Simulation summary

Al₃As₂Sb (No. 156) was studied in PET-OMat-S+D3(BJ) (machine-learned potential), where its Hill-averaged shear modulus GH equals 35.04 GPa, its E_VRH equals 89.18 GPa, its stiffness matrix element C11 equals 117.2 GPa, its stiffness matrix element C12 equals 40.90 GPa, its stiffness matrix element C13 equals 35.38 GPa and its stiffness matrix element C33 equals 130.3 GPa. Ge₂HfLi₂Sr (No. 189) was studied in PET-MAD-S 1.6+D3(BJ) (machine-learned potential), where its Hill-averaged shear modulus GH equals 45.69 GPa, its E_VRH equals 108.3 GPa, its stiffness matrix element C11 equals 104.0 GPa, its stiffness matrix element C12 equals 27.06 GPa, its stiffness matrix element C13 equals 34.44 GPa and its stiffness matrix element C33 equals 119.5 GPa. wurtzite BP (No. 186) was studied in DFT (PBEsol), where its Hill-averaged shear modulus GH equals 163.7 GPa, its E_VRH equals 371.7 GPa, its stiffness matrix element C11 equals 412.7 GPa, its stiffness matrix element C12 equals 63.41 GPa and its stiffness matrix element C13 equals 28.17 GPa. When BP (F-43m) is measured, the shear modulus is 136 GPa and the Young's modulus is 362 GPa (polycrystal, nanoindentation). Within PBE+D3(BJ), CaCdCl4 (C2/m) is found to have a Hill-averaged shear modulus GH of 10.03 GPa and an E_VRH of 25.87 GPa. Within DFT (PBEsol), ordered PbS₀.₅Se₀.₅ (No. 166) is found to have a Hill-averaged shear modulus GH of 31.42 GPa, an E_VRH of 79.57 GPa, a stiffness matrix element C11 of 96.72 GPa, a stiffness matrix element C12 of 29.38 GPa and a stiffness matrix element C13 of 44.20 GPa. Within MACE-MPA-0 (machine-learned potential), KO₂Sb (No. 166) is found to have a Hill-averaged shear modulus GH of 32.34 GPa, an E_VRH of 84.31 GPa, a stiffness matrix element C11 of 138.4 GPa, a stiffness matrix element C12 of 67.80 GPa, a stiffness matrix element C13 of 38.61 GPa and a stiffness matrix element C33 of 96.95 GPa. Within PET-OMat-S (machine-learned potential), wurtzite SnC (P63mc) is found to have a Hill-averaged shear modulus GH of 90.70 GPa, an E_VRH of 217.4 GPa, a stiffness matrix element C11 of 246.6 GPa, a stiffness matrix element C12 of 58.60 GPa, a stiffness matrix element C13 of 48.71 GPa and a stiffness matrix element C33 of 276.2 GPa. ordered Cd₀.₈Hg₀.₂Se (No. 82) was studied in Stillinger-Weber (force field), where its Hill-averaged shear modulus GH equals 28.42 GPa, its E_VRH equals 72.36 GPa, its stiffness matrix element C11 equals 87.09 GPa, its stiffness matrix element C12 equals 34.39 GPa, its stiffness matrix element C13 equals 37.94 GPa and its stiffness matrix element C33 equals 83.53 GPa. MgN₂Sn (No. 156) was studied in DFT-LDA (remark: doubtful), where its Hill-averaged shear modulus GH equals 65.55 GPa, its E_VRH equals 167.7 GPa, its stiffness matrix element C11 equals 231.9 GPa, its stiffness matrix element C12 equals 94.83 GPa, its stiffness matrix element C13 equals 66.90 GPa and its stiffness matrix element C33 equals 220.9 GPa. Bi₃SbSe₆ (No. 166) was studied in PBE+D3(BJ), where its Hill-averaged shear modulus GH equals 24.31 GPa, its E_VRH equals 60.46 GPa, its stiffness matrix element C11 equals 88.45 GPa, its stiffness matrix element C12 equals 24.50 GPa, its stiffness matrix element C13 equals 25.30 GPa and its stiffness matrix element C33 equals 44.66 GPa. Within PET-MAD-S 1.6 (machine-learned potential), As₂B₅InSb₄ (No. 156) is found to have a Hill-averaged shear modulus GH of 60.60 GPa, an E_VRH of 149.5 GPa, a stiffness matrix element C11 of 180.7 GPa, a stiffness matrix element C12 of 44.18 GPa, a stiffness matrix element C13 of 43.81 GPa and a stiffness matrix element C33 of 218.9 GPa. Within r2SCAN meta-GGA, CSi (No. 216) (at the lattice parameters of GeC) is found to have a Hill-averaged shear modulus GH of 164.7 GPa, an E_VRH of 339.4 GPa, a stiffness matrix element C11 of 296.1 GPa, a stiffness matrix element C12 of 32.79 GPa and a stiffness matrix element C44 of 191.2 GPa. Measurements on unstrained CSi (F-43m) find a C11 of 395 GPa. Measurements on unstrained CSi (cubic, F-43m) find a C12 of 142 GPa and a C44 of 256 GPa. Measurements on unstrained CSi (β, F-43m) find a Young's modulus of 400 GPa (ceramic). Measurements on unstrained CSi (β, cubic, F-43m) find a shear modulus of 168.3 GPa. Within MACE-MPA-0 (machine-learned potential), AlNb₆Pt (No. 200) is found to have a Hill-averaged shear modulus GH of 81.91 GPa, an E_VRH of 212.5 GPa, a stiffness matrix element C11 of 307.1 GPa, a stiffness matrix element C12 of 108.5 GPa and a stiffness matrix element C44 of 71.98 GPa. AgInTe₂ (No. 166) was studied in PET-MAD-S 1.6 (machine-learned potential), where its Hill-averaged shear modulus GH equals 22.27 GPa, its E_VRH equals 57.94 GPa, its relative energy vs. the I-42d polymorph equals 102.5 meV atom⁻¹, its Poisson's ratio from the Hill-averaged bulk and shear moduli equals 0.301, its longitudinal sound velocity vl (polycrystalline) equals 3.281 km s⁻¹ and its polycrystalline shear wave velocity equals 1.751 km s⁻¹. Experimentally, AgInTe2 (I-42d) has a longitudinal speed of sound of 3.12 km/s (at room temperature, by ultrasonic pulse-echo, on a polycrystal) and a transverse speed of sound of 1.504 km/s (polycrystal, 295 K, ultrasonic pulse-echo). ordered Ga₀.₅Al₀.₅Sb (No. 115) was studied in PET-OMat-S (machine-learned potential), where its Hill-averaged shear modulus GH equals 29.55 GPa, its E_VRH equals 73.59 GPa, its stiffness matrix element C11 equals 92.33 GPa, its stiffness matrix element C12 equals 17.96 GPa, its stiffness matrix element C13 equals 34.25 GPa and its stiffness matrix element C33 equals 75.39 GPa. Cu₈Ge₂HfSr (No. 65) was studied in PET-OMAD-S (machine-learned potential), where its Hill-averaged shear modulus GH equals 49.17 GPa and its E_VRH equals 129.4 GPa.